Simulation summary

Crystal; Symmetry; System; Theory; Calculated energy gap [eV]; experimental value
monoclinic Pd₈Sn₃; C2/m; +1.5% [100] uniaxial strain; r2SCAN meta-GGA; 0.00; -
orthorhombic Ba₃WN₃; Cmcm; -; HSE06 hybrid DFT; 0.00; -
triclinic C₆H₃I₂NO₃; P1̄; -; N12-SX; 2.62; -
rhombohedral PbCd₄Te₅; R3m; -; HSE06 hybrid DFT; 1.57; -
trigonal Nb₂CoNi₂Si₄; P3m1; -; SCAN; 0.00; -
hexagonal Sc₂Se; P6₃mc; -; DFT (PBEsol); 0.00; -
monoclinic ordered ZnSe₀.₂₅Te₀.₅S₀.₂₅; Cm; -; DSH; 2.13; -
rhombohedral ZnCN₂; R3̄m; +1% [11̄00] uniaxial strain; r²SCAN+rVV10; 2.44; unstrained ZnCN2 (I-42d): band gap 4.32 eV (indirect gap)
triclinic Mg₃PbZn₂S₆; P1; -; HSE06 hybrid DFT; 2.66; -
tetragonal Ta₂TiNb₁₂; I4/m; -2.25% [001] uniaxial strain; HSE06 hybrid DFT; 0.00; -
rhombohedral C₅N₄; R3c; under an applied pressure of 3 GPa; DD-r²SCANH; 8.97; -
tetragonal Pu₃Sn; P4mm; -; HSE06 hybrid DFT; 0.00; -
orthorhombic ordered In₀.₇₅Ga₀.₂₅P; Amm2; -; HSE06@PBE; 1.27; In0.75Ga0.25P (P63mc): band gap 1.6 eV (nanostructure, 10 K, photoluminescence assigned to band-to-band emission)
monoclinic MnCr₂Co₃; C2/m; -; PBEsol+DMFT; 0.00; -
cubic SrNbSe₃; Pm3̄m; -; HSE06 hybrid DFT; 0.00; -
orthorhombic Ti₂NbNi₃Cu₃Al₃; Imm2; under an applied pressure of 15 GPa; HSE06 hybrid DFT; 0.00; -
rhombohedral La₂Fe₁₇; R3̄m; -; HSE12s; 0.00; -
orthorhombic AlWTiHf₂N₅; Imm2; under uniaxial strain of +2% in the [010] direction, other dimensions fixed; WC; 0.00; -
trigonal ScCu₃P₂; P3̄m1; using the YCu₃P₂ cell parameters; HSE06 hybrid DFT; 0.00; -
monoclinic MoPdTe₄; P2₁/c; -; DFT-LDA; 0.00; -
rhombohedral ScSiSe₃; R3̄; (0001)-plane biaxial strain: +1.5%; HSE06+D3; 2.12; -
tetragonal Co₂NiSn; P4/mmm; -; PBEsol+SOC; 0.00; -
monoclinic Nb₁₀Mo; C2/m; -; HSEsol; 0.00; -
cubic NaBaCoH₆; F4̄3m; -; PBEsol+DMFT; 1.95; -